Computed values

Crystal, Space group, Functional, Remark, Result, experimental value
Ba2InGaO5, Imma, r2SCAN, -, maximum phonon frequency 797 cm-1; highest LO phonon frequency at Γ 797 cm-1; mean vibrational frequency 272 cm-1; ΘD from the first moment of the phonon DOS 522 K; largest phonon band gap 14 cm-1; phonon zero-point energy EZP 50.6 meV/atom, -
YLaBa3S6, "R-3c, #167", r2SCAN+rVV10, -, maximum phonon frequency 316 cm-1; highest LO phonon frequency at Γ 316 cm-1; mean vibrational frequency 159 cm-1; ΘD from the first moment of the phonon DOS 304 K; largest phonon band gap 0 cm-1; phonon zero-point energy EZP 29.5 meV/atom, -
K3TbP2O8, "P2_1/m, #11", r2SCAN, -, maximum phonon frequency 1130 cm-1; highest LO phonon frequency at Γ 1130 cm-1; mean vibrational frequency 407 cm-1; ΘD from the first moment of the phonon DOS 781 K; largest phonon band gap 318 cm-1; phonon zero-point energy EZP 75.7 meV/atom, -
CuInS2, Pna21, r2SCAN, -, maximum phonon frequency 338 cm-1; highest LO phonon frequency at Γ 338 cm-1; mean vibrational frequency 189 cm-1; ΘD from the first moment of the phonon DOS 364 K; largest phonon band gap 87 cm-1; phonon zero-point energy EZP 35.2 meV/atom, "CuInS2 (roquesite, I-42d): Debye temperature = 273 K (extrapolated to 0 K)"
ZnBa3Te2O9, "P-3m1, #164", r2SCAN, "has imaginary modes; may be too low, without LO-TO splitting", maximum phonon frequency 661 cm-1, -
Mg5Si2O8F2, P21/c, r2SCAN, -, maximum phonon frequency 1065 cm-1; highest LO phonon frequency at Γ 1065 cm-1; mean vibrational frequency 444 cm-1; ΘD from the first moment of the phonon DOS 851 K; largest phonon band gap 185 cm-1; phonon zero-point energy EZP 82.5 meV/atom, -
RhFe2Ba3O9, "P6_3mc, #186", r2SCAN+U, "may be too low, without LO-TO splitting", maximum phonon frequency 726 cm-1, -
CdC4N2H4Cl2, "C2/m, #12", r2SCAN+rVV10, -, maximum phonon frequency 3197 cm-1; mean vibrational frequency 921 cm-1; ΘD from the first moment of the phonon DOS 1766 K; largest phonon band gap 1551 cm-1; phonon zero-point energy EZP 171.2 meV/atom; heat capacity per unit mass at constant volume and 298 K 0.597 J/(g K), -
ScSiSe3, R-3, r2SCAN+rVV10, -, maximum phonon frequency 572 cm-1; mean vibrational frequency 201 cm-1; ΘD from the first moment of the phonon DOS 386 K; largest phonon band gap 131 cm-1; phonon zero-point energy EZP 37.4 meV/atom; heat capacity per unit mass at constant volume and 298 K 0.365 J/(g K), -
FeNa3S3, "P2_1/c, #14", r2SCAN, -, maximum phonon frequency 396 cm-1; highest LO phonon frequency at Γ 395 cm-1; mean vibrational frequency 182 cm-1; ΘD from the first moment of the phonon DOS 350 K; largest phonon band gap 44 cm-1; phonon zero-point energy EZP 33.9 meV/atom, -
MgMnSc4S8, R3m, r2SCAN, -, maximum phonon frequency 409 cm-1; highest LO phonon frequency at Γ 406 cm-1; mean vibrational frequency 219 cm-1; ΘD from the first moment of the phonon DOS 420 K; largest phonon band gap 12 cm-1; phonon zero-point energy EZP 40.8 meV/atom, -
SrCuP2O7, P21/c, r2SCAN, -, maximum phonon frequency 1208 cm-1; highest LO phonon frequency at Γ 1208 cm-1; mean vibrational frequency 476 cm-1; ΘD from the first moment of the phonon DOS 913 K; largest phonon band gap 160 cm-1; phonon zero-point energy EZP 88.5 meV/atom, -
2H-PbI2, -, r2SCAN+rVV10, -, maximum phonon frequency 127 cm-1; highest LO phonon frequency at Γ 125 cm-1; mean vibrational frequency 65 cm-1; ΘD from the first moment of the phonon DOS 125 K; largest phonon band gap 9 cm-1; phonon zero-point energy EZP 12.1 meV/atom, "Debye temperature = 99.4 K (CdI2 type, 298 K, from elastic constants, Hill average from single-crystal constants, Brillouin scattering)"
UScS3, "Cmcm, #63", r2SCAN, "may be too low, without LO-TO splitting", maximum phonon frequency 370 cm-1, -
Al2Sr5As6, "Pbam, #55", r2SCAN+rVV10, -, maximum phonon frequency 351 cm-1; mean vibrational frequency 150 cm-1; ΘD from the first moment of the phonon DOS 288 K; largest phonon band gap 30 cm-1; phonon zero-point energy EZP 27.9 meV/atom; heat capacity per unit mass at constant volume and 298 K 0.327 J/(g K), -
Ni3Ag2F8, "C2/m, #12", r2SCAN+U, -, maximum phonon frequency 484 cm-1; highest LO phonon frequency at Γ 482 cm-1; mean vibrational frequency 248 cm-1; ΘD from the first moment of the phonon DOS 476 K; largest phonon band gap 0 cm-1; phonon zero-point energy EZP 46.1 meV/atom, -
IrSn4, P3121, r2SCAN, -, maximum phonon frequency 189 cm-1; mean vibrational frequency 117 cm-1; ΘD from the first moment of the phonon DOS 225 K; largest phonon band gap 0 cm-1; phonon zero-point energy EZP 21.8 meV/atom; heat capacity per unit mass at constant volume and 298 K 0.182 J/(g K), "Debye temperature = 255 K (single crystal, calorimetric, low-temperature specific heat)"
AgCu2PSe4, I-42m, r2SCAN, -, maximum phonon frequency 384 cm-1; highest LO phonon frequency at Γ 375 cm-1; mean vibrational frequency 153 cm-1; ΘD from the first moment of the phonon DOS 294 K; largest phonon band gap 148 cm-1; phonon zero-point energy EZP 28.5 meV/atom, -
CdGeAsP, "Cc, #9", r2SCAN, -, maximum phonon frequency 379 cm-1; highest LO phonon frequency at Γ 379 cm-1; mean vibrational frequency 189 cm-1; ΘD from the first moment of the phonon DOS 362 K; largest phonon band gap 29 cm-1; phonon zero-point energy EZP 35.1 meV/atom, -
HoTlS2, "R-3m, #166", r2SCAN+rVV10, -, maximum phonon frequency 293 cm-1; highest LO phonon frequency at Γ 293 cm-1; mean vibrational frequency 147 cm-1; ΘD from the first moment of the phonon DOS 282 K; largest phonon band gap 38 cm-1; phonon zero-point energy EZP 27.4 meV/atom, -
mullite-type PbAlO4B, -, r2SCAN, -, maximum phonon frequency 1362 cm-1; highest LO phonon frequency at Γ 1362 cm-1; mean vibrational frequency 496 cm-1; ΘD from the first moment of the phonon DOS 952 K; largest phonon band gap 269 cm-1; phonon zero-point energy EZP 92.3 meV/atom, -
ZnC2O4·4H2O, "P3_121, #152", r2SCAN+rVV10, -, maximum phonon frequency 3686 cm-1; highest LO phonon frequency at Γ 3686 cm-1; mean vibrational frequency 1004 cm-1; ΘD from the first moment of the phonon DOS 1927 K; largest phonon band gap 1554 cm-1; phonon zero-point energy EZP 186.8 meV/atom, -
KSbO2, C2/c, r2SCAN, -, maximum phonon frequency 657 cm-1; highest LO phonon frequency at Γ 657 cm-1; mean vibrational frequency 263 cm-1; ΘD from the first moment of the phonon DOS 505 K; largest phonon band gap 38 cm-1; phonon zero-point energy EZP 48.9 meV/atom, -
Sn2Pr2O7, "Fd-3m, #227", r2SCAN, -, maximum phonon frequency 714 cm-1; mean vibrational frequency 334 cm-1; ΘD from the first moment of the phonon DOS 640 K; largest phonon band gap 30 cm-1; phonon zero-point energy EZP 62.1 meV/atom; heat capacity per unit mass at constant volume and 298 K 0.342 J/(g K), -
FeKCl3, "Pnma, #62", r2SCAN+U, -, maximum phonon frequency 311 cm-1; highest LO phonon frequency at Γ 310 cm-1; mean vibrational frequency 149 cm-1; ΘD from the first moment of the phonon DOS 286 K; largest phonon band gap 20 cm-1; phonon zero-point energy EZP 27.7 meV/atom, -
AuSc3O6, P-1, r2SCAN, -, maximum phonon frequency 744 cm-1; highest LO phonon frequency at Γ 744 cm-1; mean vibrational frequency 363 cm-1; ΘD from the first moment of the phonon DOS 695 K; largest phonon band gap 0 cm-1; phonon zero-point energy EZP 67.4 meV/atom, -
V3FeO8, "Cm, #8", r2SCAN+U, -, maximum phonon frequency 987 cm-1; highest LO phonon frequency at Γ 982 cm-1; mean vibrational frequency 395 cm-1; ΘD from the first moment of the phonon DOS 758 K; largest phonon band gap 59 cm-1; phonon zero-point energy EZP 73.5 meV/atom, -
MnTi2O5, C2/c, r2SCAN+U, -, maximum phonon frequency 844 cm-1; highest LO phonon frequency at Γ 836 cm-1; mean vibrational frequency 367 cm-1; ΘD from the first moment of the phonon DOS 705 K; largest phonon band gap 0 cm-1; phonon zero-point energy EZP 68.3 meV/atom, -
Cs2ZrI6O18, "R-3, #148", r2SCAN, -, maximum phonon frequency 871 cm-1; mean vibrational frequency 321 cm-1; ΘD from the first moment of the phonon DOS 615 K; largest phonon band gap 219 cm-1; phonon zero-point energy EZP 59.6 meV/atom; heat capacity per unit mass at constant volume and 298 K 0.377 J/(g K), -
GeS, "P2_12_12_1, #19", r2SCAN, -, maximum phonon frequency 333 cm-1; highest LO phonon frequency at Γ 333 cm-1, -
Al9Ir2, "P2_1/c, #14", r2SCAN, -, maximum phonon frequency 466 cm-1; mean vibrational frequency 232 cm-1; ΘD from the first moment of the phonon DOS 445 K; largest phonon band gap 20 cm-1; phonon zero-point energy EZP 43.2 meV/atom; heat capacity per unit mass at constant volume and 298 K 0.389 J/(g K), -
V2CrCsO7, "P2/c, #13", r2SCAN+U, -, maximum phonon frequency 1035 cm-1; mean vibrational frequency 392 cm-1; ΘD from the first moment of the phonon DOS 751 K; largest phonon band gap 111 cm-1; phonon zero-point energy EZP 72.8 meV/atom; heat capacity per unit mass at constant volume and 298 K 0.505 J/(g K), -